| Crystal | Symmetry | Case | Method | Volume [Å³/atom] | expt. |
|---|---|---|---|---|---|
| KW2Se4 | Fd-3m | at 3 GPa | PET-OMAD-S (machine-learned potential) | 24.0 | - |
| Ga5AlP6 | C222 | - | PET-OMat-S (machine-learned potential) | 20.9 | - |
| LiSbSe2 | I41/amd | - | PBEsol | 22.4 | - |
| PFeO3 | P4mm | at 5 GPa | PBEsol | 10.8 | - |
| ZrTa6C7 | R-3m | - | PET-OMAD-S (machine-learned potential) | 11.2 | - |
| VWCO | R3m | - | PET-OMAD-S (machine-learned potential) | 9.9 | - |
| Ni4SiGe3 | Pm | - | r2SCAN | 12.9 | - |
| rock-salt CsCl | Fm-3m | -2% uniaxial strain along [110] | PET-OMAD-S (machine-learned potential) | 40.6 | unstrained CsCl (Fm-3m): volume = 43.24 Å³/atom (diffraction) |